Simulation summary

Formula  Symmetry  System  Theory  Remark  Result  observed
SnSiC2  P-4m2  -  LDA  without LO-TO splitting  ω_max(Γ) 723 cm⁻¹  -
W2Mo2SSe7  #8  biaxial ε_∥ = -1.5%, (100) plane  PBE+D3(BJ)  -  calculated bandgap 0.81 eV  -
Na2Mn2PAs  #99  ferromagnetic (100) sheets with alternating magnetization  AM05  doubtful: it includes the strain energy of another functional's geometry  total energy relative to the ferromagnetically initialized calculation -131.7 meV per Mn atom  -
ordered AgCl0.5Br0.5  #166  biaxial ε_∥ = +3%, (0001) plane  PBE  doubtful  average ε_∞ 5.425  -
TiSi2O6  #5  -  r2SCAN  -  ΔH_f -3.10 eV per atom  -
FeNi2Cu  #160  -  EAM (force field)  -  elastic stiffness constant C44 50.76 GPa; Hill-averaged Poisson ratio 0.319; longitudinal sound speed in the polycrystalline material 5.106 km s⁻¹; transverse elastic wave velocity in the polycrystal 2.633 km s⁻¹; Debye temperature (elastic) 390.8 K  -
ScInGa2O6  #146  [1-100]–[11-20] shear strain: +4.5%  PBEsol  -  energy relative to the unstrained structure 5.455 meV atom⁻¹; shear stress 3.577 GPa  -
RuCoNi2Si8  #65  biaxial ε_∥ = +0.75%, (001) plane  PET-OMat-S (machine-learned potential)  -  energy relative to the unstrained structure 0.965 meV atom⁻¹; avg. in-plane stress (+ = tension) 1.441 GPa  -
MoW3S2Se6  #6  -  r2SCAN+rVV10  -  calculated bandgap 0.86 eV  -
PtNi3GeSi3  #6  biaxial ε_∥ = -1.2%, (001) plane  PBE  -  volume per atom 13.3 Å^3/atom  -
beta-ZrNCl  -  -4.5% biaxial (0001) strain at constant perpendicular cell length  r2SCAN+D3(BJ)  -  calculated direct band gap 2.897 eV  unstrained ZrNCl (R-3m): smallest direct gap = 3.4 eV (at an unstated temperature, by optical absorption)
Pb2OSe  #115  keeping the Pb2OS lattice  LDA  without LO-TO splitting  ω_max(Γ) 187 cm⁻¹  -
Ca3PbF8  Cmmm  -  PBE  -  ΔH_f -3.53 eV per atom  -
Ge2N2O  #36  -  MACE-MPA-0 (machine-learned potential)  without LO-TO splitting  ω_max(Γ) 782 cm⁻¹  -
double perovskite Cs2AgInF6  #225  -  PBEsol  -  static dielectric constant 9.7  -
Cs2LuAgI6  #225  [110]–[001] shear strain: +0.75%  revPBE+D3(BJ)  -  calculated bandgap 2.20 eV  -
Pb2SnTiO6  #123  -  PBEsol  -  lattice constant a 4.010 Å; lattice parameter c 7.967 Å; density ρ 8.774 g/cm3; mean nearest-neighbour distance 2.131 Å; shortest center-to-vertex distance in the Sn coordination polyhedron 2.005 Å; largest Sn–ligand distance in the first coordination shell 2.067 Å  -
rocksalt AlN  -  -  AM05  -  energy relative to wurtzite 59.78 meV atom⁻¹  -
Ta2Ir  #140  -  PBE  -  incompressibility 243 GPa  -
ordered Ga0.5Al0.5N  #156  +2% biaxial (0001) strain at constant perpendicular cell length  HSE06@PBE  -  calculated direct band gap 3.885 eV  -
ordered Hf0.6Zr0.4O2  #139  biaxial ε_∥ = +1.5%, (001) plane  r2SCAN  -  lattice constant a 3.629 Å; lattice parameter c 25.16 Å; density ρ 8.799 g/cm3; mean nearest-neighbour distance 2.204 Å; shortest center-to-vertex distance in the Hf coordination polyhedron 2.202 Å; largest Hf–ligand distance in the first coordination shell 2.204 Å  -
AgCuIn2S4  #82  -  PBE+SOC  -  calculated bandgap 0.00 eV  -
PrCo7O12  Immm  -  PBE+U  -  ΔH_f -1.58 eV per atom  -
MgZnO2  R-3m  +1% uniaxial strain along [11-20]  PBEsol+D3  without LO-TO splitting  ω_max(Γ) 630 cm⁻¹  -